Q: What does HSE06 give for In2O3 [Pbcn]?
A: The theoretical energy gap is 2.5 eV.
As measured, In2O3 (cubic, Ia-3) has a band gap of 2.8 eV.

Q: What does PBE give for As$_{2}$CsNbRh$_{5}$ [P4/mmm]?
A: The theoretical energy gap is 0.0 eV.

Q: What does r2SCAN give for hexagonal B$_{2}$Nb?
A: The theoretical energy gap is 0.0 eV.
Experimentally, it has a band gap of 0 eV (AlB2 type, a metal, no gap).

Task: estimate the HSE06 result for KLiS [P4/nmm].
Answer: theoretical energy gap 4.2 eV

Task: estimate the HSE06 result for O$_{3}$PbSn [Imma].
Answer: theoretical energy gap 2.9 eV
In the lab, O3PbSn (Fd-3m) shows a band gap of 2.8 eV (powder, UV-vis diffuse reflectance).

Task: estimate the PBE result for InIrLa$_{3}$ [Pm$\bar{3}$m].
Answer: theoretical energy gap 0.0 eV

Q: What does r²SCAN+D4 give for Bi$_{2}$BrLaO$_{4}$ [P4/mmm]?
A: The theoretical energy gap is 1.6 eV.

Task: estimate the r2SCAN result for Cu$_{2}$Ge$_{2}$Zr [I4/mmm].
Answer: theoretical energy gap 0.0 eV

Task: estimate the evGW0 result for AlLiMgO$_{3}$ [C2/m].
Answer: theoretical energy gap 9.7 eV

Task: estimate the HSE06 result for Cs2TeSe3 [Pnma].
Answer: theoretical energy gap 2.4 eV

Q: What does r²SCAN+rVV10 give for AgPPt$_{5}$ [P4/mmm]?
A: The theoretical energy gap is 0.0 eV.

Task: estimate the GW (G0W0@r²SCAN) result for Ag$_{3}$Cl$_{6}$Rh [R3] (start: r²SCAN).
Answer: theoretical energy gap 3.1 eV

Q: What does an optimally tuned hybrid give for NOP [I2$_{1}$2$_{1}$2$_{1}$]?
A: The theoretical energy gap is 8.2 eV.

Task: estimate the r2SCAN result for Ac$_{2}$Pt [Pnma].
Answer: theoretical energy gap 0.0 eV

Q: What does r2SCAN give for wurtzite CuI?
A: The theoretical energy gap is 1.7 eV.
As measured, CuI (γ, zincblende, F-43m) has a band gap of 3.12 eV (0 K, direct).

Q: What does HSE06+D3 give for defect chalcopyrite Al$_{2}$HgSe$_{4}$ [I$\bar{4}$]?
A: The theoretical energy gap is 2.6 eV.

Task: estimate the HSE06 result for Tl2HgSnTe4 [I-42m].
Answer: theoretical energy gap 0.5 eV

Q: What does PBE give for Ga$_{2}$MgY$_{2}$ [P4/mbm]?
A: The theoretical energy gap is 0.0 eV.

Task: estimate the DD-r²SCANH result for Li$_{3}$O$_{4}$V [Pmn2$_{1}$].
Answer: theoretical energy gap 7.6 eV
In the lab, it shows an optical gap of 3.87 eV (single crystal, UV-visible transmission edge).

Q: What does HSE06 give for N$_{2}$Pa$_{2}$Te [P$\bar{3}$m1]?
A: The theoretical energy gap is 0.0 eV.

Task: estimate the HSE06 result for H$_{2}$P$_{2}$Zn [P1].
Answer: theoretical energy gap 2.8 eV

Task: estimate the HSE06 result for K6Zn2O5 [C2/m].
Answer: theoretical energy gap 2.9 eV

Q: What does r2SCAN give for fluorite-type CoSi$_{2}$ [Fm$\bar{3}$m]?
A: The theoretical energy gap is 0.0 eV.

Task: estimate the r2SCAN result for NaNbO$_{6}$Sr$_{3}$ [R$\bar{3}$c].
Answer: theoretical energy gap 3.9 eV